Computed values

Zr₂Sn₂S₅Se₃ in P3m1
functional: DFT-LDA
theoretical bandgap energy: 0.4 eV

Y₂TiIrSi₂ in P4̄m2, keeping the Y₂TiCoSi₂ lattice
functional: hybrid DFT (HSE06)
theoretical bandgap energy: 0.0 eV

SiGe in P6̄m2, (101̄0) biaxial strain, ε = +1.5%
functional: DFT-LDA
theoretical bandgap energy: 0.2 eV
observed: Si0.5Ge0.5 (alloy, amorphous): optical gap = 1.45 eV (film, hydrogenated a-Si,Ge:H, about 50 at.% Ge, glow discharge, Tauc plot)

calcium squarate in I4₁/amd, uniaxial strain ∥ [100]: +1.6%
functional: TM
theoretical bandgap energy: 4.1 eV

ditantalum silicide in I4/mcm, uniaxially strained by +1.6% along [100], zero transverse strain
functional: DFT (PBEsol)
theoretical bandgap energy: 0.0 eV
observed: unstrained Ta2Si (I4/mcm): band gap = 0 eV (metallic, no gap)

Sc2HfZr2Co2 in P1, -1% uniaxial strain along [100]
functional: hybrid DFT (HSE06)
theoretical bandgap energy: 0.0 eV

MgGe₂ in R3̄m
functional: DFT (PBEsol)
theoretical bandgap energy: 0.0 eV

Ruddlesden-Popper strontium orthostannate in I4/mmm, under 3 GPa pressure
functional: hybrid DFT (HSE06)
theoretical bandgap energy: 4.7 eV
observed: Sr2SnO4 (Cmce) at ambient pressure: optical gap = 4.6 eV (roughly, at an unstated temperature, by optical absorption)

Ca2Au4GaGe3 in P-4m2, +1% uniaxial strain along [001], other dimensions held
functional: TPSS
theoretical bandgap energy: 0.0 eV

LuMoFe in Imma
functional: DFT (PBEsol)
theoretical bandgap energy: 0.0 eV

Pb2STe in Fddd, I-4m2 order
functional: hybrid DFT (HSE06)
theoretical bandgap energy: 0.8 eV

MgLi₂PbS₄ in I4̄2m
functional: hybrid DFT (HSE06)
theoretical bandgap energy: 2.4 eV

Ru₃Co₂Rh₃ in Pmm2
functional: PBEsol+DMFT
theoretical bandgap energy: 0.0 eV

carbon tetraiodide in I4̄2m, uniaxial strain ∥ [110]: -0.8%
functional: HSE06+D3
theoretical bandgap energy: 2.2 eV

Ca₂TeF₂ in P3̄m1, (112̄0) biaxial strain, ε = -1%
functional: vdW-DF2
theoretical bandgap energy: 1.4 eV

tungsten
functional: WC
theoretical bandgap energy: 0.0 eV
observed: band gap = 0 eV (a metal, no gap)

Sr₂Y₂O₂S₃ in C2/m, keeping the Sr₂Bi₂O₂S₃ lattice
functional: hybrid DFT (HSE06)
theoretical bandgap energy: 3.3 eV

rhombohedral BiFeO3 in R3c, +5.4% shear strain between [1-100] and [11-20]
functional: r2SCAN+rVV10
theoretical bandgap energy: 1.9 eV

Hf3Fe4Ga in R-3m
functional: hybrid DFT (HSE06)
theoretical bandgap energy: 0.0 eV

Y₂AuPd₃ in P4mm
functional: HSE12
theoretical bandgap energy: 0.0 eV

Nb2C in P-3m1, +3.6% shear strain between [1-100] and [11-20]
functional: hybrid DFT (HSE06)
theoretical bandgap energy: 0.0 eV
observed: unstrained NbC0.5 (alloy, orthorhombic): band gap = 0 eV (a metal, no gap)

Pb₃SeTe₂ in I4/mmm
functional: DFT (r2SCAN)
theoretical bandgap energy: 0.7 eV

Pd₄PtNi₅ in C2/m
functional: DFT (r2SCAN)
theoretical bandgap energy: 0.0 eV

lanthanum lutetium oxide in P2/c
functional: HISS
theoretical bandgap energy: 6.0 eV
observed: LaLuO3 (perovskite, Pnma): optical gap = 5.6 eV